NbP (space group I41md), +3% uniaxial strain along [001]
functional: DFT-PBE
remark: without LO-TO splitting
top zone-centre optical mode: 373 cm^-1
observed: unstrained NbP (non-centrosymmetric body-centred tetragonal (NbAs type), I41md): highest zone-centre phonon = 389.2 cm⁻¹ (single crystal, 300 K, polarized micro-Raman)

PbZnSe2 (space group R3m)
functional: rev-vdW-DF2
cell volume per atom: 27.4 Å³/atom

delta-AuSn (space group P63/mmc)
functional: DFT-PBEsol
remark: without LO-TO splitting
top zone-centre optical mode: 162 cm^-1

ZrSe2 (space group P-3m1), +2% uniaxial strain along [1-100], other dimensions held
functional: PBE+D3(BJ)
min. optical phonon freq. at Γ (imag. as negative): 100.3 cm^-1

orthorhombic TaW3 (space group Ama2), ε_[001] = +1.5%, uniaxial
functional: EAM (force field)
strain energy: 3.116 meV/atom
applied uniaxial stress (σ > 0 for tension): 3.935 GPa

hexagonal CoPt (space group P63/mmc), alternating spin-up and spin-down (10-10) planes
functional: TPSS
remark: doubtful: it includes the strain energy of another functional's geometry
relative energy (reference: run with ferromagnetic initial moments): 214.2 meV per Co atom

tetragonal Hg4S2TeSe (space group P-4m2), +3.6% equibiaxial strain in (110)
functional: DFT-PBEsol
strain energy: 8.306 meV/atom
mean in-plane normal stress in the tension-positive convention: 1.312 GPa

MoReC2Se2 (space group P2/m)
functional: DFT-PBE
remark: doubtful: it includes the strain energy of another functional's geometry
formation energy per atom: 0.65 eV/atom

GeSi3O8 (space group C2), -0.5% biaxial strain in the (001) plane
functional: DFT-PBEsol
computed minimum direct band gap: 4.656 eV

trigonal Cs2TiWCl6 (space group P-3m1)
functional: DFT-PBE
formation energy per atom: -1.31 eV/atom

ZrO2 (space group P42/nmc), +2.4% uniaxial strain along [001]
functional: MACE-MPA-0 (machine-learned potential)
cell volume per atom: 12.0 Å³/atom
observed: unstrained ZrO2 (P42/nmc): volume = 11.16 Å³/atom (diffraction)

tetragonal Mn6Ga2CN (space group P4/mmm), ε_[001] = -2.25%, uniaxial
functional: DFT-PBE
a-axis length: 3.808 angstrom
cell length c: 7.411 angstrom
mass per unit volume: 7.649 g/cm³
⟨dNN⟩: 2.028 angstrom
shortest Mn nearest-neighbour distance: 1.839 angstrom
longest Mn–neighbour distance in the first coordination sphere: 1.904 angstrom

PbTiS3 (space group R3m), +3% uniaxial strain along [11-20], other dimensions held
functional: DFT (LDA)
strain energy: 6.097 meV/atom
applied uniaxial stress (σ > 0 for tension): 2.993 GPa

trigonal Hg2BiBr (space group P3m1)
functional: PET-OMAD-S (machine-learned potential)
formation energy per atom: -0.12 eV/atom

rhombohedral AuRuC2O6 (space group R-3)
functional: DFT (LDA)
DOS within ~0.2 eV of EF: 0.527 states/eV per atom
spin polarization around the Fermi energy: -61.42 %

Li7VAs4 (space group C2/c), +3.6% shear strain between [100] and [010]
functional: DFT-PBEsol
strain energy: 1.924 meV/atom
shear stress τ: 0.966 GPa

orthorhombic Sr2PdO3 (space group Immm), ε_[001] = -1%, uniaxial
functional: DFT-r2SCAN
min. optical phonon freq. at Γ (imag. as negative): -71.04 cm^-1

monoclinic HgCdSeTe (space group Pm)
functional: SCAN
computed E_gap: 0.00 eV

K5NaS3 (space group P-62m)
functional: DFT-PBE
remark: without LO-TO splitting
top zone-centre optical mode: 276 cm^-1

orthorhombic ZrTi2Zn2Sn2 (space group Fmmm)
functional: PET-OMAD-S (machine-learned potential)
cell volume per atom: 17.9 Å³/atom

B2 ruthenium aluminide
functional: DFT-r2SCAN
remark: without LO-TO splitting
top zone-centre optical mode: 325 cm^-1

tetragonal SnBiSbTe4 (space group I-4m2)
functional: PET-OMAD-S (machine-learned potential)
remark: without LO-TO splitting
top zone-centre optical mode: 109 cm^-1

monoclinic InAl3B2N6 (space group Cm)
functional: DFT-PBEsol
mean distance between the indium site and the 5 closest atoms: 2.249 angstrom

tetragonal SrAl2SnO6 (space group I-42m)
functional: DFT (LDA)
electron effective mass m*: 0.34 m0

Pb3Sn2TiO9 (space group Pm), +0.8% biaxial strain in the (001) plane
functional: MACE-MPA-0 (machine-learned potential)
strain energy: 0.947 meV/atom
mean in-plane normal stress in the tension-positive convention: 1.345 GPa

tetragonal In2AlAs3 (space group I-4m2)
functional: PET-MAD-S 1.6 (machine-learned potential)
cell volume per atom: 26.4 Å³/atom

trigonal SnGe3 (space group P3m1), ε_[0001] = -0.5%, uniaxial
functional: GFN1-xTB (tight binding)
strain energy: 0.154 meV/atom
applied uniaxial stress (σ > 0 for tension): -0.401 GPa

rhombohedral hafnium titanate (space group R-3m)
functional: revTPSS
computed minimum direct band gap: 1.894 eV

cubic Ta4GeC3 (space group P-43m)
functional: DFT (LDA)
cell volume per atom: 15.6 Å³/atom

rhombohedral Cd3ZnS3Se (space group R3m), +0.8% equibiaxial strain in (10-10)
functional: DFT-HSE06
computed E_gap: 2.10 eV

cubic La2FeTiS6 (space group Fm-3m)
functional: PW91
remark: doubtful: it includes the strain energy of another functional's geometry
formation energy per atom: -1.38 eV/atom

monoclinic NaMn4O8 (space group C2/m)
functional: DFT-r2SCAN
max. atomic spin moment ms: 3.750 Bohr magnetons